Computed values

When LaInOSe2 in Aem2 is calculated with PBEsol, the theoretical max. energy gap near E_F is 0.838 eV and the theoretical electronic gap between occupied and empty levels is 0.838 eV.
We ran HSE06 on Nb substituting for Ta in Ba2LaTaO6 in R-3 (14.3% Nb) and found that its theoretical max. energy gap near E_F is 5.069 eV and its theoretical electronic gap between occupied and empty levels is 5.069 eV.
We ran r2SCAN on bromine-site tellurium (site 3 of 6) in RbGaBr6 in P1 (1 in every 18 substituted) and found that its theoretical max. energy gap near E_F is 1.182 eV and its theoretical electronic gap between occupied and empty levels is 0.706 eV.
When Ca substituting for Hg in stannite Cu2HgGeS4 in I-42m (1 in 4) is calculated with r2SCAN-L, the theoretical max. energy gap near E_F is 0.259 eV and the theoretical electronic gap between occupied and empty levels is 0.259 eV. As measured, undoped Cu2HgGeS4 (high-temperature orthorhombic, Pmn21) has a band gap of 1.6 eV.
We ran HSE06 on a neutral S-on-Te antisite (site 4 of 5) in Cd2Zn4STe5 in P1 (24-atom cell) and found that its theoretical max. energy gap near E_F is 1.773 eV and its theoretical electronic gap between occupied and empty levels is 1.773 eV.
When a neutral vacant selenium site (site 5 of 5) in SnGe5SSe5 in Pm (24-atom simulation cell) is calculated with HSE06, the theoretical max. energy gap near E_F is 0.741 eV and the theoretical electronic gap between occupied and empty levels is 0.741 eV.
When a neutral vacant phosphorus site (site 2 of 3) in In2NP in Cm (36-atom simulation cell) is calculated with HSE06, the theoretical max. energy gap near E_F is 0.373 eV and the theoretical electronic gap between occupied and empty levels is 0.000 eV.
When a neutral vacant aluminum site (site 2 of 2) in Al2B4N5As in Cm (24-atom simulation cell) is calculated with OFR2, the theoretical max. energy gap near E_F is 0.250 eV and the theoretical electronic gap between occupied and empty levels is 0.000 eV.
We ran HSE06 on copper-site magnesium in Cu2CdSnTe4 in I-42m (1 in every 8 substituted) (remark: doubtful) and found that its theoretical max. energy gap near E_F is 0.557 eV.
We ran HSE06 on In5AlP2As4 in P3m1 and found that its theoretical max. energy gap near E_F is 0.871 eV and its theoretical electronic gap between occupied and empty levels is 0.871 eV.
When Se substituting for As (site 1 of 2) in Al3PAs2 in P63mc (1 in 16) is calculated with r2SCAN, the theoretical max. energy gap near E_F is 1.622 eV and the theoretical electronic gap between occupied and empty levels is 0.000 eV.
We ran AM05+U on YSc5Ga2N8 in Cm and found that its theoretical max. energy gap near E_F is 0.511 eV and its theoretical electronic gap between occupied and empty levels is 0.511 eV.
We ran DD-RSH-CAM on oxygen-site sulfur in H4CrO2Cl2 in C2/m (1 in every 6 substituted) (remark: not the ground state) and found that its theoretical max. energy gap near E_F is 6.708 eV, its theoretical electronic gap between occupied and empty levels is 6.708 eV, its net magnetic moment of the simulation cell (spin only) is 12 Bohr magnetons and its highest spin magnetic moment among all atomic sites is 3.764 Bohr magnetons.
We ran PBEsol on Pb3Hf2SnO9 in P3m1 and found that its theoretical max. energy gap near E_F is 2.985 eV and its theoretical electronic gap between occupied and empty levels is 2.985 eV.
When AgNCO in R-3 is calculated with rVV10, the theoretical max. energy gap near E_F is 2.822 eV and the theoretical electronic gap between occupied and empty levels is 2.822 eV.
We ran HISS on magnesium-site strontium in spinel Mg2SiO4 (1 in every 8 substituted) and found that its theoretical max. energy gap near E_F is 7.053 eV and its theoretical electronic gap between occupied and empty levels is 7.053 eV. As measured, undoped Mg2SiO4 (forsterite, Pnma) has a band gap of 7.8 eV.
When Gd substituting for V in LaVO4 in P21/c (1 in 4) is calculated with HSE06 (remark: doubtful), the theoretical max. energy gap near E_F is 2.045 eV. As measured, LaVO4 (P21/c) has an optical gap of 3.4 eV (roughly, from a Tauc plot that assumes an indirect gap, at room temperature, by diffuse reflectance, on a polycrystal).
When a neutral gallium antisite on the aluminum site in ordered Ga0.2Al0.8Sb in I-4 (30-atom simulation cell) is calculated with vdW-DF-cx, the theoretical max. energy gap near E_F is 1.107 eV and the theoretical electronic gap between occupied and empty levels is 1.107 eV. In experiments on Ga0.2Al0.8Sb (alloy, F-43m), the band gap is 1.49 eV (300 K, cast ingot, p-type 8.6e17 to 2.8e18 cm-3, optical).
When molybdite (MoO3) is calculated with rVV10, the theoretical max. energy gap near E_F is 1.849 eV and the theoretical electronic gap between occupied and empty levels is 1.849 eV. Measurements on MoO3 (Pnma) find a band gap of 3.2 eV (orthorhombic alpha-MoO3).
When K6Pt3Ge2C16N18 in C2/m (pair arrangement: intermediate) is calculated with PBEsol, the theoretical max. energy gap near E_F is 2.460 eV and the theoretical electronic gap between occupied and empty levels is 2.460 eV.
When monoclinic wolframite ScNbO4 is calculated with evGW0@r2SCAN, the theoretical max. energy gap near E_F is 5.562 eV and the theoretical electronic gap between occupied and empty levels is 5.562 eV. Experiment gives it a band gap of 4.8 eV (monoclinic wolframite-type, powder, UV-vis diffuse reflectance).
When vanadium-site cobalt in trirutile Ta2VO6 (1 in every 4 substituted) is calculated with PBEsol0 (remark: not the ground state), the theoretical max. energy gap near E_F is 1.982 eV, the theoretical electronic gap between occupied and empty levels is 1.982 eV, the net magnetic moment of the simulation cell (spin only) is 12 Bohr magnetons and the highest spin magnetic moment among all atomic sites is 2.706 Bohr magnetons.
When bismuth-site hafnium in LaBiO4 in P21/c (1 in every 4 substituted) is calculated with r2SCAN+D3(BJ)-ATM, the theoretical max. energy gap near E_F is 2.121 eV and the theoretical electronic gap between occupied and empty levels is 0.000 eV.
When lanthanum-site radium in Ba2LaRuO6 in P-1 (1 in every 4 substituted) is calculated with HISS (remark: not the ground state), the theoretical max. energy gap near E_F is 2.144 eV, the theoretical electronic gap between occupied and empty levels is 0.000 eV and the net magnetic moment of the simulation cell (spin only) is 11 Bohr magnetons.